{"formula": "Zr3TiO8", "sg": "Cmmm", "xc": "MACE-MPA-0 (machine-learned potential)", "cell volume per atom [Å³ per atom]": 13}
{"formula": "Sn", "sg": "Cmcm", "case": "+3% biaxial strain in the (001) plane", "xc": "r2SCAN+D3(BJ)", "remark": "doubtful: the gap is so narrow that the bands may be crossed or inverted", "calculated Eg (direct) [eV]": 0.171, "lab value": "unstrained Sn (Fd-3m): band gap = 0 eV (at an unstated temperature)"}
{"formula": "TaHfW4", "sg": "C2/m", "xc": "N12", "remark": "doubtful: it includes the strain energy of another functional's geometry", "heat of formation [eV per atom]": 0.0}
{"formula": "orthorhombic Ti2Pd3NiGe3", "sg": "No. 38", "xc": "r2SCAN", "distance from Ni to its farthest first-shell neighbor [Å]": 2.548}
{"formula": "SrCuInS3", "sg": "Cmcm", "xc": "PBEsol", "CBM effective mass [mₑ]": 0.19}
{"formula": "WV2S4Se2", "sg": "P3m1", "xc": "rev-vdW-DF2", "net magnetization [μ_B/atom]": 0.2}
{"formula": "tetragonal Sr2Ag2MnO2Se2", "sg": "No. 139", "xc": "PBEsol+DMFT", "calculated Eg [eV]": 0.7}
{"formula": "orthorhombic HfIrAg", "sg": "No. 63", "case": "on the lattice of HfIrCu", "xc": "HSE06", "density of states within about 0.2 eV of the Fermi energy [states/eV per atom]": 0.320}
{"formula": "tetragonal KNaSe", "sg": "No. 129", "xc": "PBEsol", "frequency of the lowest Γ-point optical mode (negative values denote imaginary frequencies) [1/cm]": 80.30}
{"formula": "LiFeBr2I2", "sg": "C2", "case": "+1.5% biaxial strain in the (001) plane", "xc": "SevenNet-0 (machine-learned potential)", "cell volume per atom [Å³ per atom]": 38}
{"formula": "monoclinic AlGaS2Se", "sg": "No. 8", "xc": "LDA", "remark": "doubtful", "CBM effective mass [mₑ]": 0.21}
{"formula": "trigonal carbon diselenide", "sg": "No. 164", "xc": "GAM", "remark": "doubtful: it includes the strain energy of another functional's geometry", "relative total energy (Pbcn phase taken as zero) [meV/atom]": 1139}
{"formula": "orthorhombic AuNCO", "sg": "No. 63", "xc": "r2SCAN+rVV10", "mass density [g/cm^3]": 6.591, "mean NN distance [Å]": 1.405, "lattice parameter a [Å]": 3.203, "b-axis length [Å]": 13.49, "unit cell dimension c [Å]": 5.572, "mean Au-site bond distance (CN = 2) [Å]": 2.052}
{"formula": "Al7P6Sb", "sg": "Cm", "case": "+1.5% uniaxial strain along [010], other dimensions held", "xc": "GFN1-xTB (tight binding)", "ΔE vs. the undeformed cell [meV/atom]": 1.913, "uniaxial stress (+ tensile, − compressive) [GPa]": 1.834}
{"formula": "cubic tin dioxide", "sg": "No. 227", "case": "-2.4% uniaxial strain along [110]", "xc": "BLYP", "cell volume per atom [Å³ per atom]": 16, "lab value": "unstrained SnO2 (P42/mnm): volume = 11.91 Å³/atom (diffraction)"}
{"formula": "Cu3Au-type TiPt3", "case": "-0.5% uniaxial strain along [001]", "xc": "TPSS", "remark": "doubtful", "density of states within about 0.2 eV of the Fermi energy [states/eV per atom]": 0.474}
{"formula": "hexagonal Pd6SiC2", "sg": "No. 174", "xc": "PET-MAD-S 1.6 (machine-learned potential)", "remark": "without LO-TO splitting", "highest-frequency Γ mode without LO–TO splitting [1/cm]": 430}
{"formula": "orthorhombic chlorine", "sg": "No. 61", "xc": "r2SCAN+D3(BJ)", "CBM effective mass [mₑ]": 1.83}
{"formula": "monoclinic In4GaP2As3", "sg": "No. 8", "xc": "PET-OMAD-S (machine-learned potential)", "Debye temperature (elastic) [K]": 261.0}
{"formula": "Zn4HgSeTe4", "sg": "I4mm", "xc": "r2SCAN", "cell volume per atom [Å³ per atom]": 25}
{"formula": "cubic Al2Ga2PAs3", "sg": "No. 216", "xc": "GFN1-xTB (tight binding)", "B0 [GPa]": 63}
{"formula": "rhombohedral TaNb2Co8Al", "sg": "No. 160", "case": "spins ferromagnetic", "xc": "r2SCAN", "density of states within about 0.4 eV of the Fermi energy [states/eV per atom]": 0.994, "spin polarization around the Fermi energy [%]": -13.12, "largest on-site spin moment [μB]": 1.366}
{"formula": "cubic TiTaFeIr", "sg": "No. 216", "xc": "PBEsol", "density of states within about 0.2 eV of the Fermi energy [states/eV per atom]": 0.787, "Fermi velocity averaged over the Fermi surface [10⁵ m/s]": 3.473, "spin polarization around the Fermi energy [%]": 34.99, "polycrystalline shear modulus in the Voigt-Reuss-Hill approximation [GPa]": 64.47, "Young's modulus E in the Hill approximation [GPa]": 177.2, "stiffness matrix element C11 [GPa]": 297.0}
{"formula": "monoclinic Ir5Co", "sg": "No. 12", "case": "spins parallel", "xc": "rev-vdW-DF2", "density of states within about 0.4 eV of the Fermi energy [states/eV per atom]": 1.194, "spin polarization around the Fermi energy [%]": 1.45, "largest on-site spin moment [μB]": 0.822}